First-principles data

hexagonal W₃Co₃GeSi₂ (space group P-62m, No. 189); SevenNet-0 (machine-learned potential); volume: 13.1 Å³/atom
wurtzite GaN (space group P63mc), +1.5% biaxial strain in the (0001) plane, other dimensions held; GW (G₀W₀@PBE); computed smallest direct gap: 2.843 eV; vs measured: unstrained GaN (2H, P63mc): band gap = 3.39 eV (300 K)
L10 NiFe (space group P4/mmm, No. 123), -1.5% equibiaxial strain in (001); EAM (force field); volume: 11.2 Å³/atom; vs measured: unstrained NiFe (P4/mmm): volume = 11.49 Å³/atom (diffraction)
orthorhombic Ta₃VS₁₀ (space group Amm2, No. 38); r²SCAN; density: 3.908 g/cm³; mean distance to the nearest neighbour: 2.233 Å; lattice constant a: 8.288 Å; lattice constant b: 8.329 Å; lattice constant c: 11.26 Å; mean distance from the S site to its first shell of neighbours: 2.332 Å
orthorhombic GaAlP₂ (space group Pmc2₁, No. 26); PBEsol (remark: without LO-TO splitting); top optical phonon: 434 cm-1
orthorhombic In₃AlP₃Sb (space group Amm2, No. 38), lattice fixed to that of Ga₃AlP₃Sb; PBEsol; computed smallest direct gap: 0.650 eV
KCrF3 (space group C2/m), -2.4% biaxial strain in the (001) plane; PBE; computed band gap: 0.30 eV
fluorite-type tin dioxide; PBEsol; mean distance to the nearest neighbour: 2.204 Å; lattice constant a: 5.090 Å; mean distance from the Sn site to its 8 nearest neighbours: 2.204 Å
BeCd2ZnSe4 (space group Pm); PBE0@PBE; computed smallest direct gap: 2.520 eV
Hf2Au3Ga3 (space group Amm2), -2.4% uniaxial strain along [001], other dimensions held; MACE-MPA-0 (machine-learned potential); energy relative to the unstrained cell: 4.445 meV/atom; uniaxial stress, positive in tension: -3.638 GPa
tetragonal SnSiO₄ (space group I-4, No. 82); PBE; volume: 18.3 Å³/atom
cubic Mg₃GaP (space group Pm-3m, No. 221); PBEsol; density of states within about 0.2 eV of the Fermi level: 0.532 states/eV per atom; shear modulus (Hill average): 20.34 GPa; Young's modulus (Hill average): 53.05 GPa; elastic constant C11: 93.22 GPa; elastic constant C12: 21.10 GPa; elastic constant C44: 13.59 GPa
39R-silicon carbide, +0.75% uniaxial strain parallel to [0001]; PBEsol; lattice constant a: 3.079 Å; lattice constant c: 98.97 Å; density: 3.196 g/cm³; mean distance to the nearest neighbour: 1.888 Å; shortest distance from Si to its first shell of neighbours: 1.887 Å; longest distance from Si to its first shell of neighbours: 1.905 Å; vs measured: unstrained SiC (phase not stated): density = 3200 kg/m³ (filament); unstrained SiC (α-SiC XIV, rhombohedral, R3m): a = 3.079, c = 98.11 Å (hexagonal axes)
cubic aluminum arsenide; PBE (remark: without LO-TO splitting); top optical phonon: 346 cm-1; vs measured: highest zone-centre phonon = 363 cm⁻¹ (zinc blende, Raman)
Ti4VCN4 (space group R3m), +1% uniaxial strain along [0001], other dimensions held; GFN1-xTB (tight binding); energy relative to the unstrained cell: 1.323 meV/atom; uniaxial stress, positive in tension: 3.554 GPa
monoclinic B₄N₃P (space group Cm, No. 8), [010], [100] shear strain component = +1.2%; PBEsol; hole mass (harmonic mean over directions): 0.339 m_e; energy relative to the unstrained cell: 0.751 meV/atom; shear stress: 2.756 GPa